tetragonal ordered Ba0.5Sr0.5Zn [P4/mmm]
functional: DFT (r2SCAN)
states at the Fermi level per eV per atom of its element (Ba 5d): 0.81
states at the Fermi level per eV per atom of its element (Sr 4d): 0.83
states at the Fermi level per eV per atom of its element (Zn 3d): 0.005

monoclinic Cu2HfTe2Se [C2/m]
functional: DFT (r2SCAN)
bulk modulus: 44 GPa

tetragonal Mn2Ni2IrPtAl2 [P-4m2]
functional: DFT (r2SCAN)
log moment slope with log volume: 0.45
hydrostatic bulk modulus: 186 GPa

orthorhombic Y3AsO6 [Cmc2_1]
functional: r2SCAN + SOC
valence spin splitting: 0.00 meV
conduction spin splitting: 0.00 meV

cubic Li3Pb [Fm-3m]
functional: DFT (r2SCAN)
reflectance (450 nm): 38 %
reflectance (550 nm): 7 %
reflectance (633 nm): 58 %
reflectance (650 nm): 68 %

rhombohedral BiAuSeS [R3m]
functional: r2SCAN+rVV10 shifted to the HSE06 gap
refractive index at long wavelengths: 3.04
electronic permittivity: 9.25
refractive index at 589 nm: 3.63
birefringence at long wavelengths: 0.217
birefringence at 589 nm: 0.006
onset of direct absorption at 1 per μm: 2.16 eV

Gd2IrO6 [P212121]
functional: DFT (r2SCAN)
mean Bader basin volume (Gd): 14.6 Å³
mean Bader basin volume (Ir): 10.6 Å³
mean Bader basin volume (O): 13.5 Å³

orthorhombic NaB(OH)4 [P2_12_12_1]
functional: DFT (r2SCAN)
field gradient Vzz (Na): 1.22 ×10²¹ V/m²
field gradient's asymmetry (Na): 0.45
quadrupole coupling size (Na): 3.07 MHz
highest NQR line (Na): 1.58 MHz
field gradient Vzz (B): -0.182 ×10²¹ V/m²
field gradient's asymmetry (B): 0.93

orthorhombic CaYbInS4 [Pnma]
functional: r2SCAN+rVV10
formation energy: -1.71 eV per atom

NaLaGa4S8 [Fddd]
functional: DFT (r2SCAN)
bulk over shear modulus: 1.62
longitudinal sound speed: 4.49 km/s
transverse sound speed: 2.62 km/s
mean sound speed: 2.90 km/s
Debye temperature: 305 K
minimum lattice thermal conductivity: 0.67 W/(m K)

orthorhombic YPt4Al [Cmmm]
functional: DFT (r2SCAN)
states at Fermi level with spin-orbit coupling: 0.31 per eV per atom
cohesive energy with spin-orbit coupling: 5.75 eV/atom

monoclinic Ba2BiNbO6 [C2/m]
functional: hybrid DFT (HSE06)
theoretical least direct gap: 3.14 eV
theoretical band gap with spin-orbit coupling: 2.66 eV
theoretical least direct gap with spin-orbit coupling: 2.72 eV
measured: Ba2BiNbO6 (double perovskite, R-3): smallest direct gap = 3.24 eV (film, UV-vis transmission and reflection), band gap = 2.8 eV (film, 300 K, UV-vis-NIR absorption)

hexagonal Y3Mg3AuAl2 [P-62m]
functional: DFT (r2SCAN)
mean Bader charge (Y): 1.50 e
mean Bader charge (Mg): 1.36 e
mean Bader charge (Au): -3.34 e
mean Bader charge (Al): -2.62 e

hexagonal Sc6CoSb2 [P-62m]
functional: DFT (r2SCAN)
magnetisation: 0.20 T
spin polarisation at Fermi level: 39 %

orthorhombic YCu6Al5 [Fddd]
functional: DFT (r2SCAN)
resistivity times mean free path along worst axis: 28.1 ×10⁻¹⁶ Ω m²

orthorhombic Sc6Co5Rh [Cmmm]
functional: DFT (r2SCAN)
states at the Fermi level: 0.27 per eV per atom

tetragonal Ba4SnTe5 [I4/mmm]
functional: r2SCAN+rVV10
shear modulus: 18.5 GPa
Young's modulus: 47.0 GPa
Poisson ratio: 0.27
density: 5.27 g/cm³
hydrostatic bulk modulus: 33.9 GPa
universal anisotropy index: 2.1

Cs2Li2ZnF6 [R-3m]
functional: hybrid DFT (HSE06)
theoretical least direct gap: 7.84 eV
theoretical band gap with spin-orbit coupling: 7.83 eV

hexagonal Hf2N2S [P6_3/mmc]
functional: r2SCAN shifted to the HSE06 gap
refractive index at long wavelengths: 2.74
electronic permittivity: 7.48
refractive index at 589 nm: 2.86
birefringence at long wavelengths: 0.015
birefringence at 589 nm: 0.015
onset of direct absorption at 1 per μm: 3.81 eV

hexagonal BaMn3Ge2 [P6_3/mmc]
functional: DFT (r2SCAN)
log moment slope with log volume: 0.46
hydrostatic bulk modulus: 56.6 GPa

trigonal La6RhIr [P-31c]
functional: DFT (r2SCAN)
states at the Fermi level per eV per atom of its element (La 5d): 1.20
states at the Fermi level per eV per atom of its element (La 4f): 0.13
states at the Fermi level per eV per atom of its element (Rh 4d): 0.22
states at the Fermi level per eV per atom of its element (Ir 5d): 0.18

orthorhombic LaNiSn2 [Cmcm]
functional: DFT (r2SCAN)
theoretical band gap with spin-orbit coupling: 0.00 eV

orthorhombic La7GeN5 [Cmcm]
functional: DFT (r2SCAN)
nearest neighbours (La–N): 2.41 Å
nearest neighbours (La–Ge): 3.01 Å

trigonal La3GeS2 [P-3m1]
functional: r2SCAN+rVV10
remark: metallic, and in good metals electrons carry most of the heat
electronic thermal conductivity by Wiedemann Franz at 300 K (r2SCAN): 15 W/(m K)
bulk over shear modulus: 1.76
longitudinal sound speed: 4.74 km/s
transverse sound speed: 2.69 km/s
mean sound speed: 2.99 km/s
Debye temperature: 296 K
minimum lattice thermal conductivity: 0.62 W/(m K)

monoclinic Ba2Ir2ZnSn3 [Cm]
functional: DFT (r2SCAN)
volume: 26.0 Å³ per atom

Ba3Au4Ge4 [Immm]
functional: DFT (r2SCAN)
remark: metallic, and in good metals electrons carry most of the heat
bulk over shear modulus: 2.36
longitudinal sound speed: 3.29 km/s
transverse sound speed: 1.71 km/s
mean sound speed: 1.91 km/s
Debye temperature: 193 K
minimum lattice thermal conductivity: 0.43 W/(m K)

cubic AlF3
functional: r2SCAN shifted to the HSE06 gap
refractive index at long wavelengths: 1.34
electronic permittivity: 1.81
refractive index at 589 nm: 1.35
Abbe number: 150
onset of direct absorption at 1 per μm: 10.95 eV
theoretical onset above band gap: 0.83 eV
measured: AlF3 (R-3c): refractive index = 1.376

orthorhombic Mg4CoIn [Immm]
functional: DFT (r2SCAN)
log moment slope with log volume: 0.78
hydrostatic bulk modulus: 47.7 GPa

Sr2Pt [P-62m]
functional: DFT (r2SCAN)
colour CIELAB (L*): 77
colour CIELAB (a*): 1
colour CIELAB (b*): 25
colour CIELAB (C*): 25

monoclinic Ag3SF [C2/m]
functional: DFT (r2SCAN)
volume: 17.3 Å³ per atom

KHfCl14 [P1]
functional: r2SCAN+rVV10
effective density of valence states at 300 K: 7e+20 per cm³
distance to the next valence band of its spin: 0.01 eV
distance to the valence top of the other spin: 0.00 eV

orthorhombic Rb2CrSe3 [Cmcm]
functional: r2SCAN+rVV10
plasma frequency: 1.05 eV
rms Fermi velocity: 1.89 ×10⁵ m/s
resistivity times mean free path: 90.4 ×10⁻¹⁶ Ω m²
lowest plasma frequency: 0.68 eV
highest plasma frequency: 1.44 eV
resistivity times mean free path along best axis: 51.7 ×10⁻¹⁶ Ω m²